First-principles data

Measurements on C2H6Zn (P21/c) find a volume of 10.61 Å³/atom (150 K, diffraction). C2H6Zn in P21/c was studied in PET-OMAD-S+D3(BJ) (machine-learned potential), where its atomic volume equals 9 Å3/atom.
SrBaHfVO6 in F-43m (moments aligned ferromagnetically) was studied in DFT-PBEsol, where its ΔHf equals -3.2 eV per atom.